Calculated properties

GGA-PBEsol gives ScRbS₂ (space group R3̄m) a shear modulus (Hill average) of 32.43 GPa, a Young's modulus (Hill average) of 80.54 GPa, an elastic constant C11 of 96.60 GPa, an elastic constant C12 of 27.49 GPa and an elastic constant C13 of 29.10 GPa. r²SCAN gives Ta₂Nb (space group P3̄m1) (same cell size and shape as NbMo₂) a resistivity times mean free path, ρλ (in the basal plane) of 5.176 10⁻¹⁶ Ω m² and a resistivity times mean free path, ρλ (along c) of 5.306 10⁻¹⁶ Ω m². GGA-PBEsol predicts that tetragonal BaO2 (space group I4/mmm) (-2.4% biaxial strain in the (001) plane) has an energy relative to the unstrained cell of 13.04 meV/atom and a mean in-plane stress, positive in tension of -5.472 GPa. GGA-PBEsol gives Au (space group Fm-3m) (+1% biaxial strain in the (001) plane) a resistivity from phonons at 300 K (in the basal plane) of 2.415 μΩ cm, a resistivity from phonons at 300 K (along c) of 2.379 μΩ cm, an electron-phonon coupling constant λ of 0.165 and an electrons' mean free path at 300 K of 36.20 nm. Measurements on unstrained Au (Fm-3m) find an electron–phonon coupling constant of 0.13 (femtosecond pump-probe reflectivity). Measurements on unstrained Au (fcc, Fm-3m) find a resistivity of 2.35 μΩ cm (293 K) and a resistivity of 2.4 μΩ cm (293 K). LDA predicts that chalcopyrite-type zinc tin antimonide has a volume of 30.3 Å³/atom. GFN1-xTB (tight binding) predicts that β-Sn (space group I41/amd) (+2.4% biaxial strain in the (001) plane, other dimensions held) has a lowest optical phonon at the zone centre (negative if imaginary) of -53.44 cm⁻¹. PET-MAD-S 1.6 (machine-learned potential) predicts that GaYScN₃ (space group P3m1) (remark: without LO-TO splitting) has a highest zone-center phonon frequency of 665 cm-1. PET-OMAD-S (machine-learned potential) predicts that alpha-scandium has a volume of 23.6 Å³/atom. Experiment gives it a volume of 24.81 Å³/atom (diffraction). GGA-PBEsol gives WHfN (space group P3m1) a density of states within about 0.2 eV of the Fermi level of 0.297 states/eV per atom, a mean Fermi velocity of 6.468 10⁵ m/s, a shear modulus (Hill average) of 138.1 GPa, a Young's modulus (Hill average) of 352.4 GPa, an elastic constant C11 of 456.9 GPa and an elastic constant C12 of 122.2 GPa. PBE+D3(BJ) gives rock salt lithium fluoride a computed band gap of 9.22 eV. Experimentally, it has a band gap of 14.2 eV. EAM (force field) predicts that Al₂Ta₃Ti₃ (space group R32) has a volume of 18.4 Å³/atom. GGA-PBE gives TiAl3-type Pd₃In a volume of 16.5 Å³/atom. GGA-PBEsol gives B3 aluminium arsenide (at 6 gigapascals) a hole mass (harmonic mean over directions) of 0.255 m_e, a shear modulus (Hill average) of 39.35 GPa, a Young's modulus (Hill average) of 104.0 GPa, an elastic constant C11 of 130.5 GPa and an elastic constant C12 of 79.92 GPa. When AlAs (F-43m) at ambient pressure is measured, the shear modulus is 44 GPa and the Young's modulus is 116 GPa. When AlAs (zincblende, F-43m) at ambient pressure is measured, the C11 is 119.9 GPa and the C12 is 57 GPa (298 K). r²SCAN predicts that Zn₂SrSb₂ (space group P3̄m1) ((0001) biaxial strain, ε = +1.5%) has a volume of 27.8 Å³/atom. In the lab, unstrained Zn2SrSb2 (P-3m1) shows a volume of 27.06 Å³/atom (diffraction). GGA-PBEsol gives caesium silver bismuth chloride double perovskite (space group Fm3̄m) (remark: without LO-TO splitting) a highest zone-center phonon frequency of 274 cm-1. Measurements on it find a highest zone-centre phonon of 280 cm⁻¹ (single crystal, Raman spectroscopy at 532 nm). PET-OMat-S (machine-learned potential) predicts that Ti₂ZrNbN₄ (space group P4/mmm) has a lowest optical phonon at the zone centre (negative if imaginary) of 116.0 cm⁻¹. GGA-PBE predicts that rock-salt CaS (space group Fm-3m) (+0.75% biaxial strain in the (001) plane) (remark: doubtful) has a mean electron effective mass of 0.43 m_e. GGA-PBEsol gives Nb₂VHfN₄ (space group P6̄m2) a bulk modulus of 318 GPa. GGA-PBEsol gives Cu₂La (space group P6/mmm) (at 2.5 gigapascals) a lowest optical phonon at the zone centre (negative if imaginary) of 124.5 cm⁻¹. GGA-PBEsol gives AuGa2 (space group Fm-3m) a lattice constant a of 6.083 Å, a density of 9.929 g/cm³ and a mean distance to the nearest neighbour of 2.634 Å. Experimentally, it has a = 6.06 Å (C1 (fluorite or antifluorite type)). GGA-PBEsol gives CdZnTe₂ (space group P4̄m2) (remark: doubtful) a mean electronic relative permittivity of 9.460, a mean lattice thermal conductivity at 300 K of 6.271 W/(m K), a lattice thermal conductivity across the c axis at 300 K of 6.540 W/(m K), a lattice thermal conductivity along the c axis at 300 K of 5.733 W/(m K), a mean lattice thermal conductivity at 300 K with a single isotope of each element of 6.422 W/(m K) and a long-wavelength refractive index (mean over directions) of 3.076. When Cd0.5Zn0.5Te (alloy, F-43m) is measured, the thermal conductivity is 2.473 W/(m K) (295 K, photopyroelectric diffusivity and effusivity). PBEsol+D3(BJ) gives MgO (space group Fm-3m) an elastic Debye temperature of 981.5 K. Measurements on it find a Debye temperature of 946 K (limit as T approaches 0 K). GGA-PBEsol gives SiGe (space group Pmma) a shear modulus (Hill average) of 56.06 GPa, a Young's modulus (Hill average) of 136.7 GPa, a Poisson's ratio (Hill average) of 0.220, a Vickers hardness (empirical estimate) of 8.466 GPa and a longitudinal speed of sound in a polycrystal of 6.300 km/s. GGA-PBEsol predicts that cubic gallium(III) phosphide (at 1.5 gigapascals) has a hole mass (harmonic mean over directions) of 0.212 m_e, a shear modulus (Hill average) of 53.69 GPa, a Young's modulus (Hill average) of 134.7 GPa, an elastic constant C11 of 141.1 GPa and an elastic constant C12 of 66.76 GPa. When GaP (F-43m) at ambient pressure is measured, the shear modulus is 55.3 GPa (isotropic average of measured elastic constants), the Young's modulus is 140 GPa and the C11 is 141.2 GPa (single crystal, 300 K). When GaP (cubic, F-43m) at ambient pressure is measured, the C12 is 62.5 GPa (single crystal). When GaP (sphalerite, F-43m) at ambient pressure is measured, the hole mass is 0.67 m_e.